Simulation summary

In₂PBr (space group P6̄m2, no. 187) by LDA (remark: doubtful: it includes the strain energy of another functional's geometry) → formation energy -0.2 eV per atom
calcium bismuth niobium oxide (Ca₂BiNbO₆) (space group Amm2, no. 38) by HSE06@PBE → theoretical band gap Eg 4.3 eV
As2STe2, sheet by r2SCAN → theoretical band gap Eg 0.8 eV
GeSi₂N₄ (space group R3m, no. 160), +1.2% isotropic strain within the (112̄0) plane by LDA → mean atomic volume 9 Å^3/atom
Sr₆N₂BiAs (space group Fm3̄m, no. 225), at the lattice parameters of Sr₆N₂BiSb by PET-OMAD-S (machine-learned potential) → G_Hill 42.43 GPa, E_VRH 98.55 GPa, C11 110.7 GPa, C12 17.37 GPa, C44 39.81 GPa, Hill-averaged Poisson ratio 0.161
tantalum niobium nitride (TaNbN₂) (space group Imm2, no. 44) by r2SCAN → mean atomic volume 11 Å^3/atom
Ge₇Si (space group Cmm2, no. 35) by HSE03 → theoretical smallest valence-to-conduction band gap at the same k-point 0.433 eV
Ge₂BiSb₃Te₈ (space group R3m, no. 160), (0001)-plane biaxial strain: +1%, cell clamped out of plane by PBE → density of states within about 0.4 eV of the Fermi energy 0.405 states/eV per atom, E_strain 1.654 meV per atom, average in-plane stress (σxx + σyy)/2 (tensile > 0) 0.882 GPa
beta-Fe₂PO₅ (space group I4₁/amd, no. 141), +1% [110] uniaxial strain by PBEsol → mean atomic volume 11 Å^3/atom; vs experiment: unstrained Fe2PO5 (I41/amd): volume = 11.08 Å³/atom (293 K, diffraction)
intermetallic TiTaRu₂ (space group P4/mmm, no. 123) by PBEsol → density of states within about 0.2 eV of the Fermi energy 0.776 states/eV per atom, mean magnitude of the group velocity on the Fermi surface 3.300 10⁵ m/s, G_Hill 83.48 GPa, E_VRH 225.4 GPa, C11 367.3 GPa, C12 156.6 GPa
vanadium rhenium sulfide (VReS₄), 2D sheet, at the lattice parameters of MoReS₄ by PBEsol → theoretical smallest valence-to-conduction band gap at the same k-point 1.330 eV
beta-trimagnesium diarsenide (space group P3̄m1, no. 164) by r2SCAN → theoretical smallest valence-to-conduction band gap at the same k-point 1.690 eV; vs experiment: Mg3As2 (cubic, Ia-3): band gap = 2.6 eV
intermetallic FeCoPt (space group Imm2, no. 44), -1% [010] uniaxial strain by PBEsol → longest Pt–neighbour distance in the first coordination sphere 2.640 Å, mean transverse normal strain 0.422 %
nickel monoxide (NiO) (space group P4₂/mmc, no. 131), +2% strain along [100], no Poisson relaxation by PBEsol → theoretical band gap Eg 0.0 eV; vs experiment: unstrained NiO (phase not stated): band gap = 3.7 eV (from high-temperature measurements, conductivity and photoconductivity)
Ge₃Si₃N₈ (space group P31c, no. 159) by PBEsol → mean atomic volume 11 Å^3/atom
AsAl₂BN₄ (space group Cm, no. 8) by PBEsol → conduction-band effective mass 1.05 m_e
SnGe₆Si (space group Cm, no. 8), (001)-plane biaxial strain: +3%, cell clamped out of plane by PBEsol → density of states within about 0.2 eV of the Fermi energy 0.056 states/eV per atom, average in-plane stress (σxx + σyy)/2 (tensile > 0) 4.106 GPa
TlAsF6 (space group R-3) by r2SCAN → conduction-band effective mass 0.88 m_e
Tl₄Ga₄S₃Se₅ (space group P3m1, no. 156), +1% isotropic strain within the (0001) plane by PBE+D3(BJ) → mean atomic volume 27 Å^3/atom
PbLi2Sn (space group Fm-3m), +3% shear strain between [110] and [001] by PBE (remark: without LO-TO splitting) → highest Γ-point phonon frequency 274 cm⁻¹
tin germanide (SnGe₃) (space group R3m, no. 160) by PET-OMAD-S (machine-learned potential) → mean atomic volume 26 Å^3/atom
Mg₁₄SiSb (space group Amm2, no. 38) by SevenNet-l3i5 (machine-learned potential) → mean atomic volume 22 Å^3/atom
NbWS4 (space group P-6m2), +4.5% biaxial strain in the (0001) plane, other dimensions held by PBE+D3(BJ) → average distance from each atom to its closest neighbor 2.472 Å, shortest W–X distance (X in the first shell) 2.459 Å, longest W–neighbour distance in the first coordination sphere 2.459 Å
silicon(IV) selenide (SiSe₂) (space group Pa3̄, no. 205), at the lattice parameters of SiS₂ by HSEsol → theoretical band gap Eg 0.0 eV; vs experiment: unstrained SiSe2 (phase not stated): band gap = 2.4 eV
CsCuH₂O₂ (space group C2, no. 5) by MACE-MPA-0+D3(BJ) (machine-learned potential) (remark: without LO-TO splitting) → highest Γ-point phonon frequency 3556 cm⁻¹
indium gallium arsenide (InGaAs₂) (space group P3m1, no. 156), -1% isotropic strain within the (0001) plane by PBEsol → E_strain 2.124 meV per atom, average in-plane stress (σxx + σyy)/2 (tensile > 0) -1.336 GPa
fcc titanium by r2SCAN → mean atomic volume 17 Å^3/atom; vs experiment: Ti (P63/mmc): volume = 17.66 Å³/atom (diffraction)
In2NAs (space group Pmn21), on the lattice of In2NSb by r2SCAN → density of states within about 0.2 eV of the Fermi energy 0.268 states/eV per atom
Si3GeO8 (space group Cmmm) by HSE06@PBE → theoretical smallest valence-to-conduction band gap at the same k-point 5.553 eV
intermetallic YCoGa₅ (space group P4/mmm, no. 123) by PBE → unit-cell edge length a 4.230 Å, unit cell dimension c 6.835 Å, crystallographic density Dx 6.740 g cm⁻³, average distance from each atom to its closest neighbor 2.624 Å; vs experiment: a = 4.213, c = 6.793 Å (HoCoGa5-type tetragonal, single crystal, 296 K, single-crystal X-ray diffraction)
hafnium platinum sulfide (HfPtS₄) (space group P2/m, no. 10), (100)-plane biaxial strain: +1.5%, cell clamped out of plane by r²SCAN+D3(BJ) → average distance from each atom to its closest neighbor 2.445 Å, shortest Hf–X distance (X in the first shell) 2.540 Å, longest Hf–neighbour distance in the first coordination sphere 2.544 Å
scandium orthotantalate (ScTaO₄) (space group Cmc2₁, no. 36) by MACE-MPA-0 (machine-learned potential) (remark: without LO-TO splitting) → highest Γ-point phonon frequency 956 cm⁻¹